Calculated properties

PBEsol run on trigonal SrZnCu2As2 (No. 164) finished: lowest zone-center optical phonon frequency (negative if imaginary) = 46.65 cm⁻¹
N12 run on hexagonal BaCaSe2 (No. 194) finished: lowest zone-center optical phonon frequency (negative if imaginary) = 51.66 cm⁻¹, relative permittivity ε_r (electronic contribution, averaged over directions) = 5.618, long-wavelength refractive index n_∞ averaged over polarisation directions = 2.370, refractive index difference n_e − n_o = 0.117
PBEsol run on orthorhombic CuBiZrS4 (No. 74), at 1 GPa finished: lowest zone-center optical phonon frequency (negative if imaginary) = 37.94 cm⁻¹
r2SCAN run on In5N4As (Imm2) finished: DOS near E_F (about ±0.2 eV) = 0.081 states/eV per atom
LDA run on tetragonal CuAg2In (No. 139) finished: formation enthalpy = -0.01 eV per atom
r2SCAN run on tetragonal Hg2GeTe4 (No. 82), +1.12% shear strain between [001] and [100] finished: strain energy = 0.234 meV per atom, shear stress = 0.201 GPa
HSE06 run on monoclinic CaAl2O4 (No. 11), -0.8% biaxial strain in the (001) plane finished: unit-cell parameter a = 5.504 angstrom, lattice parameter b = 3.737 angstrom, c-axis length = 7.069 angstrom, theoretical density = 3.681 g/cc, average nearest-neighbour interatomic distance = 1.937 angstrom, d_min(O–first shell) = 1.867 angstrom [expt.: CaAl2O4 (P21/m): a = 5.556, b = 3.763, c = 7.056 Å (on the paper's own axes); unstrained CaAl2O4 (P21/c): density = 2.98 g/cm³]
PBEsol run on tetragonal LaYV2O8 (No. 82) finished: polycrystalline longitudinal sound velocity = 6.491 km/s, speed of sound (shear waves, polycrystal) = 3.240 km/s, Debye temperature from elastic constants = 467.6 K
PBEsol run on rhombohedral Mg3ZnSe2Te2 (No. 160) finished: bulk modulus B_0 = 44 GPa
HSE06 run on triclinic ScAsS3Se (No. 1), on the lattice of GaAsS3Se finished: calculated direct band gap = 2.326 eV
B1WC run on Al6PAs5 (C222) finished: calculated direct band gap = 2.147 eV
HSE06 run on orthorhombic In3GaAl2As6 (No. 25) finished: calculated direct band gap = 1.242 eV
PBEsol run on SrAu2CuGe (Imm2), on the lattice of SrAu2AgGe finished: DOS near E_F (about ±0.2 eV) = 0.440 states/eV per atom, direction-averaged Drude plasma frequency = 4.885 eV, orientationally averaged ρλ figure of merit = 15.04 10⁻¹⁶ Ω m²
mBEEF run on orthorhombic Be2ZnSSe2 (No. 36) finished: cell volume per atom = 17.9 Å^3/atom
SCAN+rVV10 run on TiPdAl (P63/mmc) finished: DOS near E_F (about ±0.2 eV) = 0.670 states/eV per atom
PBEsol run on TlInS (Cmcm) finished: cell volume per atom = 26.7 Å^3/atom
PET-OMat-S (machine-learned potential) run on cubic Sc3FeO (No. 221) finished: bulk modulus B_0 = 90 GPa
PBEsol run on trigonal Al3NPSb (No. 156), on the lattice of Ga3NPSb finished: calculated bandgap = 0.00 eV
AM05 run on rock-salt CdSe, -2.4% biaxial strain in the (110) plane finished: calculated bandgap = 0.00 eV [expt.: unstrained CdSe (P63mc): band gap = 1.7 eV (bulk)]
WC run on tetragonal Zn2RhCu (No. 99) finished: formation enthalpy = -0.14 eV per atom
PBEsol run on Cs2Li4PSb (Pmm2) finished: lowest zone-center optical phonon frequency (negative if imaginary) = 29.31 cm⁻¹
RPA@r2SCAN run on tetragonal ScHfN2 (No. 123) finished: formation enthalpy = -1.99 eV per atom
optB88-vdW run on rhombohedral HfSn2S6 (No. 148), at 2 GPa (remark: without LO-TO splitting) finished: top zone-centre optical mode = 328 cm⁻¹
GW (G0W0@HSE06) run on CuAu-ordered CuAlSe2, +1.6% uniaxial strain along [110] finished: calculated bandgap = 2.31 eV [expt.: unstrained CuAlSe2 (chalcopyrite, I-42d): band gap = 2.67 eV]